Computed values

With GGA-PBEsol, we obtain for CaScAu2Pb2 [P-3m1] (remark: doubtful: it relaxed to a cell whose proportions differ from the given one's by over 8%) a softest optical mode frequency at q = 0 (negative if unstable) of 47.09 cm-1.
With r²SCAN, we obtain for the La-Rh-Pd compound La<sub>2</sub>RhPd [Amm2] a ρ of 8.248 g/cc, a mean NN distance of 2.941 Å, an a of 4.429 Å, a unit-cell edge length b of 4.000 Å, a c-axis lattice parameter of 11.07 Å and an average distance from the Rh site to the atoms in its nearest-neighbour shell of 2.877 Å.
With GGA-PBEsol, we obtain for Ba<sub>3</sub>HfTi<sub>2</sub>O<sub>9</sub> (barium hafnium titanium oxide) [P-3m1] (remark: doubtful) a reciprocal of the direction-averaged inverse hole effective mass of 1.170 m_e.
Calculations on wurtzite InP [P63mc] (+1.5% uniaxial strain along [1-100], other dimensions held) with r2SCAN0 yield a computed electronic band gap of 2.3 eV. As measured, InP (P63mc) has a band gap of 1.42 eV (nanostructure, 300 K, photoluminescence).
Calculations on L12 CrNi<sub>3</sub> (under uniaxial strain of +2% in the [001] direction) with GGA-PBEsol yield a magnetic moment per atom of 0.5 Bohr magnetons per atom.
With r2SCAN+D3(BJ), we obtain for α-Bi<sub>2</sub>SeO<sub>5</sub> (biaxially strained by +4.5% in the (001) plane, cell otherwise fixed) a strain energy E<sub>s</sub> of 16.03 meV per atom and an avg. in-plane stress (+ = tension) of 2.913 GPa.
Calculations on TaW<sub>2</sub>MoP<sub>4</sub> (tantalum tungsten molybdenum phosphide) [Pmm2] with PET-MAD-S 1.6 (machine-learned potential) yield an E<sub>form</sub> of -0.6 eV atom⁻¹.
With r²SCAN, we obtain for MgHg<sub>3</sub>SSe<sub>2</sub>Te [Cm] (+2.4% biaxial strain parallel to (100)) a volume per atom of 30 A^3/atom.
With r²SCAN, we obtain for the W-Cu-Al compound WCu<sub>3</sub>Al<sub>4</sub> [Cmmm] a ρ of 7.415 g/cc, a mean NN distance of 2.581 Å, an a of 6.059 Å, a unit-cell edge length b of 12.53 Å, a c-axis lattice parameter of 2.845 Å and an average W-site bond length (8 nearest neighbors) of 2.687 Å.
With rMS-RPBEl, we obtain for α-Sr<sub>2</sub>VO<sub>4</sub> [I4/mmm] (+3% biaxial strain parallel to (001)) a volume per atom of 14 A^3/atom. Experimentally, unstrained Sr2VO4 (I4/mmm) has a volume of 13.22 Å³/atom (diffraction).
Calculations on KRuF<sub>6</sub> (potassium ruthenium fluoride) [P312] with HLE17 yield a magnetic moment per atom of 0.4 Bohr magnetons per atom.
Calculations on chalcopyrite ZnGeSb<sub>2</sub> [I-42d] (-3% biaxial strain parallel to (001)) with HSE06 yield a computed electronic band gap of 0.5 eV.